First-principles data

Experimentally, unstrained K5AuAs2 (P63/mmc) has a volume of 34.15 Å³/atom (diffraction).
Q: What does CHGNet 0.3.0 (machine-learned potential) give for K5AuAs2 (P63/mmc) (+1.6% biaxial strain in the (10-10) plane)?
A: The volume is 36 Å³ per atom.

Task: estimate the DFT-PBE result for HfSi4C5 (R3m) (keeping the TiSi4C5 lattice).
Answer: mean distance to the nearest neighbour 1.892 Å and mean distance from the Hf site to its 4 nearest neighbours 2.086 Å

Q: What does DFT-r2SCAN give for HfTi3N4 (Pm-3m)?
A: The volume is 10 Å³ per atom.

Task: estimate the DFT-PBE result for Y3Mn3Ga (Cmcm).
Answer: volume 21 Å³ per atom

Q: What does DFT-PBE give for NaNbO2 (R-3m)?
A: The energy of formation is -2.0 eV per atom.

In experiments on MoP (P-6m2) at ambient pressure, the density is 7.34 g/cm³. In experiments on MoP (WC type, hexagonal, P-6m2) at ambient pressure, a = 3.23, c = 3.207 Å.
Task: estimate the DFT-PBE result for WC-type MoP (external pressure of 2.5 GPa).
Answer: lattice constant a 3.227 Å, lattice constant c 3.187 Å, density 7.334 g/cm³, mean distance to the nearest neighbour 2.452 Å, shortest distance from Mo to its first shell of neighbours 2.452 Å and longest distance from Mo to its first shell of neighbours 2.452 Å

Task: estimate the DFT-PBE result for CrB-type SrSi (ε_biax = +2.4% in the (100) plane, all other strains zero).
Answer: density of states within about 0.2 eV of the Fermi level 0.375 states/eV per atom, energy relative to the unstrained cell 9.413 meV/atom and mean in-plane stress, positive in tension 2.126 GPa

Task: estimate the DFT-r2SCAN result for Ni3Sn-type Ti3In (remark: doubtful).
Answer: density of states within about 0.2 eV of the Fermi level 0.743 states/eV per atom

Task: estimate the PW91 result for MoZrS4 (Cmmm) (external pressure of 2 GPa).
Answer: density of states within about 0.2 eV of the Fermi level 0.757 states/eV per atom

Q: What does revPBE give for δ-AuSn (P63/mmc)?
A: The density of states within about 0.2 eV of the Fermi level is 0.317 states/eV per atom and the mean Fermi velocity is 11.41 10⁵ m/s.

Q: What does DFT-HSE06 give for TiSiO4 (F-43m) (+1.2% shear strain between [110] and [001])?
A: The calculated smallest direct gap is 5.914 eV.

Q: What does DFT-PBEsol give for an ultrathin sheet of CrPS4 (isotropic in-plane strain of +0.5%)?
A: The mean distance to the nearest neighbour is 2.108 Å, the height between the outermost atoms is 3.605 Å, the shortest distance from Cr to its first shell of neighbours is 2.363 Å and the longest distance from Cr to its first shell of neighbours is 2.419 Å.